With r2SCAN meta-GGA, we obtain for V3ZnN2 (space group P63/mmc, #194) a density of 6.442 g/cm³, a mean distance to the nearest neighbour of 2.114 Å, a lattice constant a of 2.859 Å, a lattice constant c of 17.93 Å and a mean distance from the V site to its first shell of neighbours of 2.014 Å.
Calculations on LiSr2CuO4 (space group P4/mmm, #123) with DFT (PBEsol) yield a density of 4.999 g/cm³, a mean distance to the nearest neighbour of 2.061 Å, a lattice constant a of 5.503 Å, a lattice constant c of 3.396 Å and a mean distance from the Cu site to its 4 nearest neighbours of 1.858 Å.
With rev-vdW-DF2, we obtain for β-SnSe (space group Cmcm) a bulk modulus of 36 GPa. In the lab, SnSe (alpha-SnSe, GeS type, orthorhombic Pnma) shows a bulk modulus of 31.1 GPa (synchrotron powder XRD in DAC).
Calculations on YMn2GeSi (space group I4mm) with DFT-LDA yield an energy of formation of -0.57 eV/atom.
Calculations on Cs2CrF4 (space group I4/mmm, #139) with r2SCAN meta-GGA (remark: not the ground state; doubtful) yield a hole mass (harmonic mean over directions) of 4.420 m_e.
Calculations on GeSc2Te4 (space group I-4m2) with r2SCAN meta-GGA yield a volume of 29.2 Å³/atom.
Calculations on layered perovskite Sr2MoO4 (+1% strain applied along the [001] axis) with DFT (PBEsol) yield a density of states within about 0.2 eV of the Fermi level of 0.336 states/eV per atom, an energy relative to the unstrained cell of 0.754 meV/atom and a uniaxial stress, positive in tension of 2.028 GPa.
Calculations on RbMgAs (space group P4/nmm) with PBEsol+D3(BJ) yield a computed band gap of 1.37 eV.
With DFT (PBEsol), we obtain for NbRe2S2Se4 (space group P3m1, #156) a density of states within about 0.2 eV of the Fermi level of 0.879 states/eV per atom.
With HSE06 hybrid DFT, we obtain for Au2CdGeS4 (space group Pmn21) (on the lattice of Ag2CdGeS4) an onset of strong absorption (10 per μm) of 3.232 eV, a reflectance at 589 nm of 23.08 %, a refractive index at 589 nm of 2.849, a refractive index at 193 nm of 2.215 and an extinction coefficient at 193 nm of 1.573.
With rVV10, we obtain for C17H22O5S (space group P1, #1) (at 6 gigapascals) a computed band gap of 2.91 eV.
With DFT (PBEsol), we obtain for CoSnF6 (space group I4/m, #87) (ferromagnetic) (remark: doubtful: the run may have ended in a false, metastable or unconverged electronic or spin state) a computed band gap of 0.00 eV.